{"formula": "C10H24P2O4", "sg": "No. 12", "xc": "RS-DDH", "computed Eg (direct) [eV]": 7.095}
{"formula": "Sn7STe6", "sg": "No. 12", "xc": "HSE", "computed Eg (direct) [eV]": 0.200}
{"formula": "Mg2SnSe4", "sg": "No. 227", "case": "+1.6% (001) biaxial strain", "xc": "MN15", "computed Eg (direct) [eV]": 1.984}
{"formula": "tetragonal CHN", "sg": "No. 107", "case": "P = 1 GPa", "xc": "HSE06+D3", "computed Eg (direct) [eV]": 8.476}
{"formula": "Li2CsAsI6", "sg": "No. 148", "xc": "HSE", "computed Eg (direct) [eV]": 3.413, "directional harmonic mean hole mass ⟨1/mh*⟩⁻¹ [m_e]": 1.720}
{"formula": "Na2SnBr4", "sg": "No. 65", "xc": "r²SCAN", "computed Eg (direct) [eV]": 3.140}
{"formula": "SnGeTe3", "sg": "No. 14", "xc": "r2SCAN0", "computed Eg (direct) [eV]": 1.536}
{"formula": "NaCdAsO4", "sg": "I-4", "xc": "HSE", "computed Eg (direct) [eV]": 4.402, "directional harmonic mean hole mass ⟨1/mh*⟩⁻¹ [m_e]": 4.681}
{"formula": "RuAsSe", "sg": "No. 4", "xc": "HSE", "computed Eg (direct) [eV]": 1.919, "directional harmonic mean hole mass ⟨1/mh*⟩⁻¹ [m_e]": 0.873}
{"formula": "HfTi3O8", "sg": "No. 89", "xc": "vdW-DF", "computed Eg (direct) [eV]": 2.289}
{"formula": "Cu2Al2SSe3", "sg": "P1", "xc": "HSE", "computed Eg (direct) [eV]": 2.469}
{"formula": "In7GaSe4S4", "sg": "P3m1", "case": "-1.5% biaxial strain in the (0001) plane", "xc": "HSE06+D3(BJ)", "computed Eg (direct) [eV]": 1.657}
{"formula": "C10H12O8", "sg": "No. 2", "case": "P = 6 GPa", "xc": "HSE06+D3(BJ)", "computed Eg (direct) [eV]": 4.516}
{"formula": "wurtzite zinc sulfide", "sg": "No. 186", "expt.": "band gap 3.91 eV (2H, 2 K, gap at Gamma)", "xc": "QSGW", "computed Eg (direct) [eV]": 4.369}
{"formula": "CsKO8BrCl", "sg": "No. 160", "xc": "r²SCAN", "computed Eg (direct) [eV]": 4.109}
{"formula": "Al5NPAs3", "sg": "No. 160", "case": "P = 6 GPa", "xc": "HSE12s", "computed Eg (direct) [eV]": 0.705}
{"formula": "CsLuZnF6", "sg": "No. 149", "xc": "HSE", "computed Eg (direct) [eV]": 7.646}
{"formula": "AsOF", "sg": "No. 4", "case": "starting from the P21 structure", "xc": "DD-r2SCANH", "computed Eg (direct) [eV]": 7.194}
{"formula": "ZnNbVO6", "sg": "Cm", "xc": "MS2", "computed Eg (direct) [eV]": 2.769}
{"formula": "C10H7N3", "sg": "P-1", "case": "+2.4% biaxial strain in the (010) plane", "xc": "rVV10", "computed Eg (direct) [eV]": 2.143}
{"formula": "AlNF", "sg": "No. 12", "xc": "sX-LDA", "computed Eg (direct) [eV]": 0.452, "directional harmonic mean hole mass ⟨1/mh*⟩⁻¹ [m_e]": 0.176}
{"formula": "TaRuFeIn", "sg": "F-43m", "xc": "HSE12s", "computed Eg (direct) [eV]": 1.889, "GH [GPa]": 138.2, "E_Hill [GPa]": 344.3, "second-order elastic constant C11 [GPa]": 375.1, "second-order elastic constant C12 [GPa]": 151.0, "second-order elastic constant C44 [GPa]": 159.0}
{"formula": "PF3", "sg": "P63", "xc": "r2SCAN+D3(BJ)", "remark": "doubtful", "computed Eg (direct) [eV]": 6.521}
{"formula": "SrGaSiH", "sg": "No. 156", "case": "+1.2% (10-10) biaxial strain", "xc": "WC", "computed Eg (direct) [eV]": 1.046}
{"formula": "stannite-type copper cadmium tin sulfide", "case": "ε_[100] = -1%, uniaxial", "expt.": "unstrained Cu2CdSnS4 (I-42m): band gap 1.38 eV", "xc": "r2SCANh", "computed Eg (direct) [eV]": 1.040}
{"formula": "Al3B2Sb5", "sg": "No. 119", "case": "-1.5% (001) biaxial strain", "xc": "sX-LDA", "computed Eg (direct) [eV]": 0.490}
{"formula": "tungsten trioxide", "sg": "No. 113", "case": "+0.5% (110) biaxial strain", "expt.": "unstrained WO3 (P21/c): smallest direct gap 3.5 eV (direct optical gap, photoelectrochemical)", "xc": "HSE", "computed Eg (direct) [eV]": 2.438, "E_strain [meV atom⁻¹]": 0.367, "mean in-plane stress (negative in compression) [GPa]": 1.215}
{"formula": "Al4SiO8", "sg": "No. 12", "case": "-2.4% (001) biaxial strain", "expt.": "unstrained Al4SiO8 (mullite, Pbam): band gap 7.7 eV (single crystal, electron energy loss)", "xc": "HSE", "computed Eg (direct) [eV]": 7.091, "E_strain [meV atom⁻¹]": 14.97, "mean in-plane stress (negative in compression) [GPa]": -10.09}
{"formula": "Al5P2As3", "sg": "No. 119", "xc": "B3PW91", "computed Eg (direct) [eV]": 2.715}
{"formula": "ZrTiS4", "sg": "P2/m", "case": "+3% biaxial strain in the (100) plane, other dimensions held", "xc": "M08-SO", "computed Eg (direct) [eV]": 3.982}
{"formula": "Mg4Zn3CdSe8", "sg": "C2", "xc": "HSE", "computed Eg (direct) [eV]": 2.837}
{"formula": "MgZnO2", "sg": "No. 12", "expt.": "MgZnO2 (alloy, P63mc): band gap 4.5 eV (film)", "xc": "HSE06@PBE", "computed Eg (direct) [eV]": 4.327}